Computed values

Calculations on Eu2CrO4 [I4/mmm] with r2SCAN+rVV10 yield a mean atomic volume of 12.5 Å^3/atom. With r2SCAN+rVV10, we obtain for Cu4TiS4 [I-42m] a mean atomic volume of 16.9 Å^3/atom. Calculations on Ti₃Si [Pm-3n, no. 223] with DFT-PBE yield a mean atomic volume of 15.6 Å^3/atom. Calculations on NiCoFe₂Se₈ [P2, no. 3] with r2SCAN+rVV10 yield a mean atomic volume of 17.0 Å^3/atom. With r2SCAN+U, we obtain for iron phosphate [P-1, no. 2] a mean atomic volume of 13.0 Å^3/atom. Experimentally, FePO4 (P3121) has a volume of 13.94 Å³/atom (diffraction). Calculations on VMn₂As [Fm-3m, no. 225] with DFT-r2SCAN yield a mean atomic volume of 14.3 Å^3/atom. Calculations on Y₂NiGe₂ [Immm, no. 71] with DFT-PBEsol yield a mean atomic volume of 19.3 Å^3/atom. With r2SCAN+rVV10, we obtain for FeRhO₃ [R-3, no. 148] a mean atomic volume of 10.3 Å^3/atom. Calculations on Mg2Hf3Ta2O13 [P1] (no spin) with DFT-PBE yield a mean atomic volume of 11.2 Å^3/atom. With DFT-r2SCAN, we obtain for CsFeTiO4 [F-43m] a mean atomic volume of 21.4 Å^3/atom. Calculations on Bi₂O₂(TeO₃) [Cm, no. 8] with r2SCANh yield a mean atomic volume of 16.3 Å^3/atom. Measurements on Bi2O2(TeO3) (Aem2) find a volume of 16.48 Å³/atom (diffraction). Calculations on KFeTi₂O₆ [Imm2, no. 44] with DFT-r2SCAN yield a mean atomic volume of 13.2 Å^3/atom. Calculations on CaHfN₂ [I4₁/amd, no. 141] with DFT-HSE06 yield a mean atomic volume of 12.9 Å^3/atom. Calculations on CaFe₂S₄ [C2/c, no. 15] with DFT-r2SCAN yield a mean atomic volume of 24.1 Å^3/atom. Calculations on Al2Se3 [Cc] with HSEsol yield a mean atomic volume of 24.5 Å^3/atom. With optB86b-vdW, we obtain for stannous chloride [P31m, no. 157] a mean atomic volume of 25.8 Å^3/atom. Experimentally, SnCl2 (Pnma) has a volume of 26.49 Å³/atom (diffraction). With DFT-PBE, we obtain for H₆Si₅O₇ [C2, no. 5] a mean atomic volume of 20.5 Å^3/atom. With r2SCAN+rVV10, we obtain for Pb3PO2F7 [Amm2] a mean atomic volume of 14.5 Å^3/atom. Calculations on Li₂BaSi₂N₄ [P2/m, no. 10] with DFT-HSE06 yield a mean atomic volume of 14.2 Å^3/atom. With r2SCAN+rVV10, we obtain for Rb₂NaGdCl₆ [I4/m, no. 87] a mean atomic volume of 29.2 Å^3/atom. Calculations on Sr₃Ag₂Zn₄Ge₆ [I4/mmm, no. 139] with DFT-r2SCAN yield a mean atomic volume of 20.7 Å^3/atom. Calculations on AgVF₇ [C2, no. 5] with r2SCAN+U yield a mean atomic volume of 14.6 Å^3/atom. Calculations on CaLaY3Si3O13 [P63] with DFT-r2SCAN yield a mean atomic volume of 12.5 Å^3/atom. Calculations on K₂TaSbO₆ [C2/m, no. 12] with DFT-r2SCAN yield a mean atomic volume of 15.8 Å^3/atom.